First-principles data

MS2 predicts that zincblende gallium monoarsenide (-4.5% uniaxial strain along [111]) (remark: without LO-TO splitting) has a highest optical phonon frequency at Γ of 290 cm⁻¹. As measured, unstrained GaAs (F-43m) has a highest zone-centre phonon of 267.5 cm⁻¹ (zone-centre TO phonon). HSE06 gives O3-type sodium cobalt oxide a calculated electronic band gap of 4.01 eV. GFN1-xTB (tight binding) predicts that NbSi₃C₂Ge₂ in No. 38 (remark: doubtful: it relaxed to a cell whose proportions differ from the given one's by over 8%) has a density of states within about 0.2 eV of the Fermi energy of 1.008 states/eV per atom. GGA-PBEsol predicts that barium trisulfide in No. 113 has a formation energy per atom of -1.14 eV per atom. GGA-PBE gives Al₃In₂N₅ in No. 166 (+2.4% biaxial strain in the (0001) plane) a volume of 10.7 Å³ per atom. MACE-MPA-0 (machine-learned potential) gives Sn₄C₉Si₃ in No. 156 a volume of 13.4 Å³ per atom. GGA-PBEsol predicts that MoTiCSi in No. 160 has a calculated electronic band gap of 0.00 eV. GGA-PBEsol gives Zn₄MgO₅ in No. 12 (-1% biaxial strain in the (001) plane) an electron effective mass m* of 0.22 m0. revPBE predicts that Re₂SeTe₃ in No. 156 has a net magnetic moment μ of 0.23 μB/atom. r²SCAN predicts that V₂Ti₃N₅ in No. 71 (-0.5% uniaxial strain along [100]) has a density of states within about 0.2 eV of the Fermi energy of 0.631 states/eV per atom, an E_strain of 0.365 meV/atom and a σ (uniaxial, tension positive) of -2.270 GPa. SevenNet-l3i5 (machine-learned potential) gives Ga₂AsSb in No. 156 a C44 of 19.81 GPa, a Hill-averaged Poisson ratio of 0.285, a calculated Vickers hardness (empirical relation) of 3.357 GPa, a longitudinal sound velocity vl (polycrystalline) of 3.760 km/s, a transverse acoustic velocity vT in polycrystalline form of 2.061 km/s and a Debye temperature derived from elastic moduli of 229.0 K. PET-OMAD-S (machine-learned potential) gives WNb₂TaC₄ in No. 160 a G_Hill of 143.0 GPa, a Young's modulus E in the Hill approximation of 370.1 GPa, a C11 of 480.6 GPa, a C12 of 194.6 GPa, a C13 of 226.3 GPa and a C33 of 443.8 GPa. r²SCAN predicts that κ-aluminium oxide has an electron effective mass m* of 0.39 m0. GLLB-SC gives sodium metatantalate in No. 148 (remark: doubtful) a harmonic average of the effective mass of holes over crystal directions of 2.736 m0. GGA-PBE gives δ-niobium(III) nitride a density of states within about 0.2 eV of the Fermi energy of 0.499 states/eV per atom, a G_Hill of 129.9 GPa, a Young's modulus E in the Hill approximation of 341.4 GPa, a C11 of 643.6 GPa, a C12 of 136.8 GPa and a C44 of 80.22 GPa. Experimentally, it has a shear modulus of 165 GPa (Voigt average of elastic constants measured by neutron scattering), a Young's modulus of 400 GPa (sound velocity), a C11 of 608 GPa (295 K, neutron scattering), a C12 of 134 GPa (295 K, neutron scattering) and a C44 of 117 GPa (295 K, neutron scattering). GGA-PBEsol predicts that In₂Ag₉Au in No. 65 has a density of states within about 0.4 eV of the Fermi energy of 0.295 states/eV per atom.